DFT results

ordered Hf0.75Zr0.25O2 (P-4m2), +1.6% biaxial strain in the (110) plane, other dimensions held / DFT-LDA (remark: doubtful) / harmonic mean of the directional hole effective masses: 1.579 mₑ
ordered Ge0.5Si0.5O2 (P21), +3% biaxial strain in the (001) plane, other dimensions held / DFT-LDA / mean distance to the closest neighbouring atom: 1.657 Å / minimum distance from O to its nearest neighbors: 1.611 Å / first-shell O bond distance (max.): 1.744 Å
GeO7V4 (P63) / PBE+U / V/N: 12 Å^3/atom
Al4BiSb3 (P-4m2) / PBE+D4 / V/N: 30 Å^3/atom
LuPtSn (P-62m), +3% biaxial strain in the (0001) plane / SCAN / density of states N(E) averaged over approximately E_F ± 0.2 eV: 0.284 states/eV per atom
ordered AlP0.5As0.5 (P-4m2) / GW (G0W0@PBE) / theoretical band gap E_g: 1.9 eV
Bi2STe2 (R3m), at 3 GPa / HSE06@PBE / theoretical band gap E_g: 0.8 eV [experimental value: Bi2STe2 (R-3m) at ambient pressure: band gap 0.22 eV (polycrystal, from the Seebeck coefficient against temperature)]
InN2Y (P3m1) / revTPSS / V/N: 14 Å^3/atom
tantalum pentoxide (Cmmm), +2.25% biaxial strain in the (001) plane / r2SCAN meta-GGA / lowest ω_opt(Γ) (< 0 if imaginary): -105.0 cm^-1 / ε_∞ (isotropic average): 4.915 / n_∞ (orientational average): 2.217 [experimental value: unstrained Ta2O5 (phase not stated): electronic permittivity 4.84 (from refractive index squared), refractive index 2.28 (at 400 nm)]
rutile tin dioxide / PBE0 / theoretical band gap E_g: 3.1 eV [experimental value: band gap 3.6 eV (rutile, direct, low temperature)]
As8La4Mn5 (Amm2) / DFT (PBE) / maximum spin magnetic moment on a single atom: 3.220 Bohr magnetons
ordered AlP0.8As0.2 (R3m) / DFT (PBE) / incompressibility: 79 GPa
InS, sheet / CHGNet 0.3.0 (machine-learned potential) / lowest ω_opt(Γ) (< 0 if imaginary): 16.46 cm^-1
Fe2PbRu (Fm-3m) / AM05 / theoretical band gap E_g: 0.0 eV
Sb3ScSe2Te4 (Pm) / PBE+D3(BJ) / lattice constant a: 7.232 Å / lattice parameter b: 4.114 Å / length of lattice vector c: 10.11 Å / density ρ: 6.142 g cm⁻³ / mean distance to the closest neighbouring atom: 2.846 Å / interaxial angle β in the conventional cell: 104.1 deg
cubic potassium bismuthide (Fm-3m) / GW (G0W0@PBE) / theoretical lowest direct bandgap: 0.744 eV